Computed values

Mn2Ge2Se2TeS in Pm by r²SCAN (remark: not the ground state) -> largest atomic spin magnetic moment 4.502 μ_B
Ba2PTaO6 in Fm-3m by PET-OMAD-S (machine-learned potential) -> atomic volume 13.5 Å³ per atom
MgInAlO4 in R3m by HSE -> computed lowest direct bandgap 4.500 eV
WOS in Cmmm by vdW-DF-C09 -> formation enthalpy -1.34 eV per atom
TiHf3S8 in P2/m, +0.75% biaxial strain parallel to (001) by PET-OMAD-S+D3(BJ) (machine-learned potential) -> atomic volume 19.6 Å³ per atom
TaBiPb2O6 in Amm2, shear strain of +3.38% between the [001] and [100] directions by rSCAN -> hole effective mass (harmonic mean over directions) 0.651 m_0, E_strained − E_unstrained -0.296 meV/atom, τ -0.069 GPa
Sn2CdMgO6 in R3, +2% biaxial strain parallel to (0001) by WC -> computed band gap Eg 1.47 eV
NbInSr2O6 in P4/mmm by SevenNet-l3i5 (machine-learned potential) -> atomic volume 14.3 Å³ per atom [expt.: NbInSr2O6 (P21/c): volume = 13.36 Å³/atom (diffraction)]
Al2Mg in Fd-3m, +0.75% biaxial strain parallel to (001) by MACE-MPA-0 (machine-learned potential) (remark: without LO-TO splitting) -> highest optical phonon frequency at Γ 297 cm-1
H2NiO2 in P-3m1, +1.5% equibiaxial strain in (0001), other strain components zero by rev-vdW-DF2 -> lowest q = 0 optical phonon frequency ν_opt (minus sign if imaginary) 305.0 cm-1
W3NbS7Se in P3m1 by GFN1-xTB (tight binding) -> electronic DOS in a window of about ±0.4 eV centered on the Fermi energy 0.248 states/eV per atom, Hill-averaged shear modulus GH 27.55 GPa, Young's modulus E in the Hill approximation 71.57 GPa, elastic constant C11 178.0 GPa, elastic constant C12 37.72 GPa, elastic constant C13 13.78 GPa
LiSbTe2 in P-3m1, -2% [0001] uniaxial strain by vdW-DF-cx -> lowest q = 0 optical phonon frequency ν_opt (minus sign if imaginary) 63.19 cm-1
wurtzite cadmium sulfide by GGA-PBE (remark: without LO-TO splitting) -> highest optical phonon frequency at Γ 280 cm-1 [expt.: CdS (F-43m): highest zone-centre phonon = 246 cm⁻¹ (film, 4.1 nm, 100 K, in situ resonant Raman)]
PbF2 in Fm-3m, +2.4% biaxial strain in the (001) plane by WC+SOC -> conduction-band effective mass 0.78 m_0
ZnCd2MgSe4 in Pm by r²SCAN -> volumetric mass density 4.916 g cm⁻³, mean nearest-neighbor separation 2.534 Å
Ag3Zn in Pm-3m by AM05 (remark: without LO-TO splitting) -> highest optical phonon frequency at Γ 198 cm-1